As measured, BeO (P63mc) has a volume of 6.90 Å³/atom (diffraction). We ran PBE on BeO (beryllium oxide) [F-43m, cubic] and found that its mean atomic volume is 7.0 Å3/atom.

When Hf2GeTiO8 [P-4m2] is calculated with PBEsol+U, the computed lowest direct bandgap is 1.218 eV.

We ran PBEsol on a free-standing 2D crystal of Al2SeS (remark: without LO-TO splitting) and found that its highest phonon wavenumber at q = 0 (without LO–TO splitting) is 475 cm⁻¹.

When Ruddlesden-Popper Sr2ZrO4 (+1.6% biaxial strain in the (001) plane) is calculated with HSE06@PBE, the computed Eg is 4.97 eV.